At the r2SCAN level, the (10-10) surface of CeB2 in P6/mmm shows a surface energy of 2.0 J/m2.

When Th3As4 (I-43d) is measured, the band gap is 0.43 eV (experimental value quoted from the Gmelin handbook). At the HSE06 level, Th3As4 in Pnma shows a calculated band gap of 0.0 eV.

According to the study of a defect (r2SCAN+rVV10, against HSE06's band edges, with one trapped carrier's self-interaction removed), Te_I in Li2AgI3 in Cmc21 has a defect's formation energy in mid-gap, under the growth that favours it of 0.65 eV.

According to r2SCAN, TiGe2O6(101) surface in P42/mnm has a surface energy of 1.0 J/m2.

According to r2SCAN, NaCa2YO4 in I41/amd has a density of 3.88 g/cm³, an energy above competing phases of 9 meV/atom and a cohesive energy of 5.72 eV/atom.

According to HSE06, CaHf(BO3)2 in R-3 has a calculated least direct gap of 6.99 eV and a calculated band gap with spin-orbit coupling of 6.97 eV.

According to HSE06, CsAs3O6 in P-1 has a calculated least direct gap of 5.17 eV, a calculated band gap with spin-orbit coupling of 5.14 eV, a density of 3.66 g/cm³ and an energy above competing phases of 25 meV/atom.

At the r2SCAN level, Ni8Al2Si in Cmmm (remark: the magnetic order is undecided) shows a net magnetic moment of 0.1 μB/atom.

At the r2SCAN level, V_O^{0} in dicalcium aluminate (Ca2Al2O5) in Ima2 shows a change of the net moment by a vacancy of 0.00 μB.

At the r2SCAN level, SrMnGe(001) surface in P4/nmm shows a surface energy of 0.4 J/m2.

According to r2SCAN, NiRhCu2ZnAl3(0001) surface in R3m has an adsorption energy of whole H2 in r2SCAN of -0.20 eV.

At the r2SCAN+rVV10 level, V_O^{0} in Li3BiO4 in P42/mnm (in the oxygen-rich limit) shows a formation energy of 1.6 eV.

At the HSE06 level, anatase hafnia shows a net magnetic moment of 0.0 μB/atom.

According to HSE06, ScAlW3O12 in P213 has a calculated band gap of 5.9 eV.

At the r2SCAN+rVV10 level, Sr2BeSb2 in Ibam (elements: metals) (remark: another defect is cheaper) shows an energy of the cheapest swap of two unlike atoms of 3.97 eV.

At the r2SCAN+rVV10 level, the (011) surface of Ra2CdO3 in Pnma (remark: about 1.0 eV less on a face of like energy) shows a semilocal electron affinity of 1.88 eV and a semilocal ionisation energy of 3.99 eV.